DFT results

[DFT (PBEsol)] In6Se7 (P21/m), +1.6% uniaxial strain along [010]: volume = 25.5 Å³/atom [expt.: unstrained In6Se7 (P21): volume 25.55 Å³/atom (diffraction)]
[PET-OMat-S (machine-learned potential)] perovskite potassium zinc fluoride, uniaxial [001] strain of -1%: volume = 14.0 Å³/atom [expt.: unstrained KZnF3 (Pm-3m): volume 13.29 Å³/atom (diffraction)]
[PET-OMat-S (machine-learned potential)] ordered PbS0.4Se0.4Te0.2 (R-3m, #166): volume = 29.8 Å³/atom
[r²SCAN+rVV10] Ca3AsSb (Pm-3m, #221): volume = 32.6 Å³/atom
[DFT (PBE)] PbPt2S2Te (P-4m2, #115): volume = 25.1 Å³/atom
[r2SCAN meta-GGA] ordered Hf0.25Zr0.75N (C2/m, #12): volume = 11.9 Å³/atom
[MACE-MPA-0 (machine-learned potential)] In3Te2S (I4/mmm), at 6 GPa: volume = 25.6 Å³/atom
[DFT (PBEsol)] ordered Hf0.6Zr0.4N (Immm, #71): volume = 11.5 Å³/atom
[DFT (PBE)] beta-quartz GeO2 (P6222), at 9 GPa: volume = 15.1 Å³/atom [expt.: GeO2 (P42/mnm) at ambient pressure: volume 9.21 Å³/atom (diffraction)]
[vdW-DF2] IrRhCo2 intermetallic (R-3m, #166): volume = 14.0 Å³/atom
[MACE-MPA-0 (machine-learned potential)] AgNiAl2 intermetallic (Pmm2, #25), P = 16 GPa: volume = 13.1 Å³/atom
[DFT (PBE)] Sr2TiGeO6 (Fm-3m): volume = 11.8 Å³/atom
[DFT (PBE)] WN (tungsten mononitride) (P6_3mc, #186): volume = 11.9 Å³/atom [expt.: WN (P-6m2): volume 10.23 Å³/atom (diffraction)]
[MACE-MPA-0 (machine-learned potential)] Ni4SiGe3 (Pm), +2% biaxial strain in the (001) plane: volume = 13.5 Å³/atom
[PET-OMAD-S+D3(BJ) (machine-learned potential)] PbZrO3 (lead zirconate) (Amm2, #38), uniaxial [100] strain of -2.4%: volume = 14.0 Å³/atom [expt.: unstrained PbZrO3 (Amm2): volume 14.36 Å³/atom (diffraction)]
[PET-OMat-S (machine-learned potential)] Zn2SeTe (Pmmm): volume = 21.9 Å³/atom